Computed values

compound, space group, system, theory, remark, calculated smallest direct gap [eV], observed
cubic Rb₂KInF₆, -, -, DFT-LDA, -, 5.201, -
ordered W₀.₅Mo₀.₅S₀.₅Se₁.₅, #31, "(010) biaxial strain, ε = -0.5%", PBE+D3(BJ), -, 0.945, -
CaHgF₂I₂, #166, -, GGA-PBE, -, 2.444, -
NaCl-type RbBr, -, "+2% equibiaxial strain in (001), other strain components zero", r²SCAN, -, 4.730, "unstrained RbBr (NaCl structure, Fm-3m): band gap 7.51 eV"
4H diamond (C), #194, -, HSE06@PBE, -, 6.628, C (diamond): smallest direct gap 7.3 eV (E0' transition)
epsilon-GaTe, -, -, HSE06@PBE, -, 1.049, "GaTe (P63/mmc): smallest direct gap 1.45 eV (film, optical transmission)"
CaCN2, R-3m, +2.4% uniaxial strain along [11-20], GW (G₀W₀@PBE), -, 5.980, -
Li₈HfO₆, #148, "(0001) biaxial strain, ε = +2%", GGA-PBE, -, 5.270, -
LaCuOSe, #129, -, HSE, -, 2.769, "band gap 2.8 eV (powder, diffuse reflectance absorption edge)"
Li₃N, #191, "(0001) biaxial strain, ε = -0.5%", HSE06@PBE, -, 2.315, -
ordered In₀.₅Ga₀.₅P₀.₇₅As₀.₂₅, #8, -, HSE06+D4, -, 1.493, -
MgZnO2, P3m1, +1% uniaxial strain along [0001], GGA-PBEsol, -, 1.480, "MgZnO2 (alloy, P63mc): band gap 4.5 eV (film)"
ordered In₀.₅Al₀.₅N, #156, at the lattice parameters of ScAlN₂, PBE0, -, 2.609, "In0.5Al0.5N (alloy, wurtzite, P63mc): optical gap 2.56 eV (film, sputtered on sapphire, degenerate n-type 10^20-10^21 cm-3, Burstein-Moss shifted)"
TlAl₂CAs, #99, "(001) biaxial strain, ε = +3%", GGA-PBE, -, 0.871, -
Cs₂KInI₆, #225, "(001) biaxial strain, ε = -2.4%", GGA-PBEsol, -, 1.298, -
ordered Sn₀.₅Ge₀.₅O, #8, -, HSEsol, -, 2.961, -
AlB₇N₈, #8, -, r²SCAN, -, 4.396, -
Ca₆PSbCl₆, #123, -, HSE06@PBE, -, 2.818, -
KO₄I, #88, -, GGA-PBE, -, 2.367, -
BaTiTe₂H₂, #25, -, HSE03, -, 0.534, -
cubic perovskite KZnF₃, -, uniaxial strain ∥ [001]: -0.8%, GGA-PBE, -, 5.247, -
GaAsP2Se6, P21, -2% biaxial strain in the (100) plane, GGA-PBEsol, -, 0.376, -
SnHfO₄, #65, -, GW (G₀W₀@PBE), -, 3.953, -
LiNbO3-type LiTaO₃, -, uniaxial strain ∥ [112̄0]: +1.5%, HSE06@PBE, -, 5.599, unstrained LiTaO3 (R3c): smallest direct gap 4.9 eV (298 K)
ordered W₀.₅Mo₀.₅O₃, #103, "(100) biaxial strain, ε = -0.5%", GGA-PBEsol, -, 0.823, -
Tl₃AsS₃, #160, -, GLLB-SC, -, 1.752, -
zinc-blende Si₀.₅Ge₀.₅, -, external pressure of 6 GPa, GW (G₀W₀@PBE), -, 3.184, -
ScSi₂NbO₈, #119, at the lattice parameters of LuSi₂NbO₈, DFT-LDA, -, 2.724, -
ordered MoS₀.₂₅Se₁.₇₅, #156, "(0001) biaxial strain, ε = -1%", DFT-LDA, -, 1.104, -
orthorhombic ZnSiN₂, -, "uniaxial [100] strain of +1.5%, laterally clamped", GGA-PBE, -, 3.766, -
Ru4GeSi3, R3, +2.4% uniaxial strain along [0001], GGA-PBE, doubtful: the gap is so narrow that the bands may be crossed or inverted, 0.230, -
ZrOS, #115, -, HSE06@PBE, -, 3.041, -